Calculated properties

We ran DFT-LDA on ordered Sn₀.₅Ge₀.₅S₀.₁₂₅Se₀.₆₂₅Te₀.₂₅ (Pm) and found that its computed band gap is 0.51 eV.

We ran MACE-MPA-0 (machine-learned potential) on a neutral Na monovacancy (VNa) in Na₂MgSn (P6₃/mmc) (biaxially strained by +1.5% in the (0001) plane, supercell of 32 atoms, pure-element chemical potentials) and found that its defect formation energy is 0.65 eV.

When the (010) surface plane of ordered Sn₀.₅Ge₀.₅O₂ (Cmmm) (13.3 Å thick film) is calculated with SCAN, the ionization potential is 7.81 eV.

When a neutral In antisite on the Ga site (InGa) (site 1 of 2) in ordered In₀.₅GaAl₀.₅O₃ (R3) (calculated in a cell of 40 atoms) is calculated with DFT (PBEsol), the mean radial displacement of the defect's first coordination shell (positive outward) is 0.117 Å and the largest displacement magnitude among host-lattice atoms is 0.158 Å.

We ran DFT (PBEsol) on Ga on the Si site (GaSi) in Zn₂SiO₄-II (1 out of 4) and found that its largest local magnetic moment (spin contribution) is 0.104 μ_B.

We ran DFT (PBEsol) on the (0001) surface of β-Si3N4 (P63/m) (7.3 Å film) and found that its ionization potential is 5.83 eV.

When MnP-type NiSi (Pnma) is calculated with DFT (PBE), the average volume per atom is 12.2 A^3/atom. In the lab, it shows a volume of 12.09 Å³/atom (diffraction).

We ran DFT (PBEsol) on a neutral Hf monovacancy (VHf) in ordered Hf₀.₅Zr₀.₅O₂ (P2₁/m) (calculated in a cell of 24 atoms) and found that its mean radial displacement of the defect's first coordination shell (positive outward) is 0.066 Å and its largest displacement magnitude among host-lattice atoms is 0.305 Å.

We ran r2SCAN+rVV10 on a 2D slab of orthorhombic PdS₂ (2 monolayers) and found that its average nearest-neighbor distance ⟨dNN⟩ is 2.164 Å, its thickness d from the bottommost to the topmost atom is 5.051 Å and its mean interlayer d-spacing is 3.760 Å.

We ran DFT (PBE) on a neutral C vacancy (site 2 of 3) in Zr3Ta2C5 (C2/m) (30-atom cell) and found that its DOS within ~0.4 eV of EF is 0.261 states/eV per atom.

We ran DFT-LDA on ordered Bi₂S₀.₅Se₂.₅ (C2/m) and found that its bulk modulus B0 is 46 GPa.

We ran DFT (PBEsol) on P on the Si site (PSi) (next to 4 Sn) in Si₃GeSn₂ (Imm2) (1 out of 15) and found that its substitution energy is -0.04 eV.

We ran DFT (r2SCAN) on a neutral Ti vacancy in Ti2CoNiSi8 (Cmmm) (24-atom cell, from the pure elements) and found that its defect formation energy is 4.23 eV.

We ran DFT (PBEsol) on CrB-type YGe (Cmcm) (remark: doubtful: it includes the strain energy of another functional's geometry) and found that its E_form is -0.96 eV/atom.

When Al4As3P (P-43m) is calculated with DFT (r2SCAN), the Vickers hardness predicted by an empirical model is 7.080 GPa, the speed of sound (longitudinal, polycrystalline) is 6.481 km/s, the vt (polycrystal) is 3.716 km/s and the Debye characteristic temperature from elastic data is 437.1 K.

When Ge3Sn4Si (Cm) is calculated with DFT (PBE), the average volume per atom is 29.8 A^3/atom.